Simulation summary

Within r2SCAN-L, LaWO4 [Cmmm] (remark: doubtful: a missing or small moment may come from starting with too little spin, or none) is found to have an electronic DOS in a window of about ±0.2 eV centered on the Fermi energy of 0.418 states/eV per atom.
MoPd2 [I4/mmm] (on the lattice of TaPd2) was studied in SCAN, where its electronic DOS in a window of about ±0.2 eV centered on the Fermi energy equals 0.885 states/eV per atom and its ⟨v_F⟩ equals 1.952 10⁵ m/s.
InGaSbAs [P4/nmm] was studied in HSE06 hybrid DFT (remark: doubtful), where its electronic DOS in a window of about ±0.2 eV centered on the Fermi energy equals 0.325 states/eV per atom.
Within SCAN, Ta3Ge4Si2 [No. 21] is found to have an electronic DOS in a window of about ±0.2 eV centered on the Fermi energy of 0.335 states/eV per atom.
titanium ditelluride [No. 166] was studied in HSE06+D3(BJ), where its electronic DOS in a window of about ±0.2 eV centered on the Fermi energy equals 0.308 states/eV per atom and its ⟨v_F⟩ equals 5.676 10⁵ m/s.
NiAsTe [No. 31] was studied in DFT-LDA, where its electronic DOS in a window of about ±0.2 eV centered on the Fermi energy equals 0.498 states/eV per atom, its Voigt–Reuss–Hill shear modulus equals 47.71 GPa, its Young's modulus (Voigt–Reuss–Hill average) equals 125.5 GPa, its Voigt-Reuss-Hill Poisson ratio ν_VRH equals 0.315, its polycrystalline longitudinal elastic wave velocity v_l equals 4.767 km s⁻¹ and its isotropic aggregate V_S equals 2.476 km s⁻¹.
Within r2SCAN meta-GGA, CsCl-type iron monosilicide (at a pressure of 6 GPa) is found to have an electronic DOS in a window of about ±0.2 eV centered on the Fermi energy of 0.322 states/eV per atom, a ⟨v_F⟩ of 1.686 10⁵ m/s, a Voigt–Reuss–Hill shear modulus of 146.5 GPa, a Young's modulus (Voigt–Reuss–Hill average) of 377.7 GPa, a second-order elastic constant C11 of 536.0 GPa and a second-order elastic constant C12 of 179.4 GPa. Experiment gives FeSi (P213) at ambient pressure a shear modulus of 116.5 GPa (ultrasonic interferometry with synchrotron X-rays) and a Young's modulus of 310 GPa.
Within GGA-PBEsol, ScTi2B4 [No. 71] is found to have an electronic DOS in a window of about ±0.2 eV centered on the Fermi energy of 0.463 states/eV per atom.